First-principles data

Cr2NaK3O8 (C2/c) / HSE06 / double refraction at 193 nm calculated from HSE06 hybrid-functional bands: 0.165 / index of refraction at λ = 193 nm (HSE06): 2.19
Ta15Ba2O32 (R-3) / r2SCAN / average volume per atom: 12.8 Å³/atom [observed: volume 12.61 Å³/atom (diffraction)]
FeMnNiS4 (Imma) / r2SCAN / shear modulus: 36 GPa / modulus of elasticity: 95 GPa
Y2FeCrO6 (P21/c), (10-1) surface / r2SCAN / E_surf: 1.59 J/m²
chalcopyrite GaCuS2 / r²SCAN+rVV10 / formation energy from the elements: -0.71 eV atom⁻¹
HfC2N4 (Pbcn) / HSEsol / total magnetic moment per atom: 0.00 μB per atom
rock-salt CaO / r2SCAN / phononic thermal conductivity κph parallel to the crystallographic a axis at 300 K from the BTE at the r2SCAN level: 28.29 W/mK / b-axis κl at T = 300 K obtained by solving the BTE with the r²SCAN functional: 28.29 W/mK / lattice thermal conductivity κL in the c direction at 300 K from the phonon BTE with the r2SCAN functional: 28.29 W/mK / phonon MFP at 50% of cumulative κL at 300 K from the Boltzmann transport equation with r2SCAN: 33.5 nm / average LTC at 300 K excluding isotope scattering, from r2SCAN Boltzmann transport calculations: 29.50 W/mK / τ_4ph⁻¹/τ_tot⁻¹ for heat-carrying modes (r2SCAN-BTE, T = 300 K): 10.0 % [observed: thermal conductivity 13.9 W/(m K) (ceramic, pore-free), thermal conductivity 14 W/(m K) (ceramic, pore-free)]
SnZn2GeP4 (I-4) / HSE06 / theoretical Eg: 1.88 eV
Nb2Ta4C5 (C2/m) / r2SCAN / intrinsic resistivity at 300 K: 34.4 micro-ohm cm
Nd3Ba2Te6 (C2/m) / phonons alone in r²SCAN, at 300 K / r2SCAN electron mean free path at 300 K: 9.2 nm
Sc3BiTe2 (Immm) / phonons alone in r²SCAN, at 300 K / electron mean free path at 300 K: 3.82 nm
pyrite-type ZnSe2(1 0 0) slab / r2SCAN / VBM depth below vacuum: 5.19 eV
ZnCd2Se3 (Imm2) / strained cells' stresses (r²SCAN+rVV10) / AMSET input longitudinal modulus: 83 GPa
TaHoC2 (R-3m) / PBEsol / crystal density: 12.10 g/cc / energy relative to competing phases: -50 meV atom⁻¹ / total DOS at the Fermi energy: 0.17 per eV per atom
CuHf4Si3 (Pmm2) / r2SCAN / theoretical Eg: 0.00 eV
Cd2Si2As3P (C2), (11-1) surface / r2SCAN / E_surf: 0.67 J/m²